When VSi₂ (Fddd) is calculated with r²SCAN, the shear modulus μ is 145 GPa and the modulus of elasticity in tension is 345 GPa. In the lab, VSi2 (P6222) shows a shear modulus of 147.9 GPa (single crystal, Hill average of measured single-crystal elastic constants) and a Young's modulus of 331 GPa.
We ran r²SCAN on CoScH₃ (Cmcm) and found that its shear modulus μ is 80 GPa and its modulus of elasticity in tension is 197 GPa.
When Ag2CO3 (P21/m) is calculated with r2SCAN+rVV10, the shear modulus μ is 19 GPa and the modulus of elasticity in tension is 52 GPa.
We ran r2SCAN+rVV10 on ThCl₂F₂ (I4/m) and found that its shear modulus μ is 15 GPa and its modulus of elasticity in tension is 39 GPa.
We ran r²SCAN on Al₃Re₂Si (C2) (non-spin-polarized) and found that its shear modulus μ is 109 GPa and its modulus of elasticity in tension is 280 GPa.
We ran r²SCAN on CoTaGe (Pnma) and found that its shear modulus μ is 116 GPa and its modulus of elasticity in tension is 298 GPa.
When AlPd₂NaO₆ (P3̄1m) is calculated with r2SCAN+rVV10, the shear modulus μ is 35 GPa and the modulus of elasticity in tension is 91 GPa.
We ran r²SCAN on PdK₂C₂ (P6₃/mmc) and found that its shear modulus μ is 14 GPa and its modulus of elasticity in tension is 37 GPa.
When TiNiSi-type SnPdLa is calculated with r²SCAN, the shear modulus μ is 29 GPa and the modulus of elasticity in tension is 77 GPa.
When Al₂FeZr₆ (P6̄2m) (non-spin-polarized) is calculated with r²SCAN, the shear modulus μ is 50.7 GPa and the modulus of elasticity in tension is 131 GPa.
We ran r²SCAN on Sr2YTaO6 (C2/m) (no spin) and found that its shear modulus μ is 73 GPa and its modulus of elasticity in tension is 189 GPa.
When Co₂CaO₄ (Pm) is calculated with r2SCAN+rVV10, the shear modulus μ is 86 GPa and the modulus of elasticity in tension is 219 GPa.
When Al₄ThCa (P6/mmm) is calculated with r²SCAN, the shear modulus μ is 46 GPa and the modulus of elasticity in tension is 109 GPa.
We ran r²SCAN on AlScGe (Cmcm) and found that its shear modulus μ is 63 GPa and its modulus of elasticity in tension is 155 GPa.
We ran r²SCAN on KGdSc4S6 (P-3m1) and found that its shear modulus μ is 45 GPa and its modulus of elasticity in tension is 115 GPa.
We ran r²SCAN on Al₃FeSc₃Si₂ (P6̄2m) and found that its shear modulus μ is 88 GPa and its modulus of elasticity in tension is 207 GPa.